Q: What does r²SCAN+rVV10 give for cubic BiSe (Fm-3m)?
A: The calculated band gap Eg is 0.0 eV.

Q: What does hybrid DFT (HSE06) give for trigonal MgPtTe₂Br₂ (P-3m1)?
A: The calculated min. direct gap is 1.63 eV.

Q: What does DFT (r2SCAN) give for orthorhombic CuSbF₇ (Imma)?
A: The ρ_calc is 3.75 g/cm^3, the energy relative to competing phases is -13 meV per atom and the cohesion energy is 3.66 eV per atom.

Q: What does DFT-PBE give for rhombohedral CaW₂O₇ (R-3m)?
A: The atomic volume is 26 Å³/atom.

Q: What does DFT (r2SCAN) give for cubic K₃InBr₄ (Pm-3m)?
A: The net magnetic moment μ is 0.0 Bohr magnetons per atom.

Task: estimate the r²SCAN+U+rVV10 result for Cs3MnI5 (I4/mcm) (remark: the magnetic order is undecided).
Answer: net magnetic moment μ 0.6 Bohr magnetons per atom

Q: What does r²SCAN+U give for tetragonal LiCuFeF₆ (P4₂nm)?
A: The current spin polarization along the optimal direction is 0.0 %, the maximum altermagnetic splitting ΔE_max is 0.00 eV, the average AM spin splitting is 0.000 eV and the E(lowest non-altermagnetic order) − E(lowest altermagnetic order) is -7.8 meV per magnetic atom.

Task: estimate the r²SCAN+rVV10 result for Bi2InSe4Cl (C2/m).
Answer: net magnetic moment μ 0.0 Bohr magnetons per atom

Q: What does DFT (r2SCAN) give for tetragonal Sr₃Mn₂Ni₄As₆ (I4/mmm)?
A: The maximum local moment m_max is 3.87 μB, the μ_0M_s is 0.00 T, the abs((N_↑ − N_↓)/(N_↑ + N_↓)) at EF is 0.0 % and the FM stabilisation energy against the most favourable competing order is -430 meV per magnetic atom.

Q: What does DFT (r2SCAN) give for monoclinic ordered Rb₀.₅Na₀.₅ScO₂ (C2/m)?
A: The formation energy is -3.0 eV per atom.

Q: What does DFT (r2SCAN) give for trigonal Gd₂HgO₄ (P-3m1)?
A: The formation energy is -2.8 eV per atom.

Q: What does r²SCAN+U give for monoclinic Li₂CoMnO₄ (P2/c)?
A: The formation energy is -1.9 eV per atom.

Q: What does DFT-PBE give for trigonal BaB₂O₃F₂ (P321)?
A: The formation energy is -2.9 eV per atom.

Task: estimate the DFT (r2SCAN) result for monoclinic RaCuMn₂O₆ (Cm).
Answer: net magnetic moment μ 0.0 Bohr magnetons per atom

Task: estimate the r²SCANh result for rhombohedral LaCoO₃ (R-3c).
Answer: atomic volume 11 Å³/atom
As measured, LaCoO3 (Pm-3m) has a volume of 11.15 Å³/atom (diffraction).

Q: What does r²SCANh give for trigonal TlCu₃Se₂ (P-3m1)?
A: The calculated min. direct gap is 1.58 eV and the ρ_calc is 6.01 g/cm^3.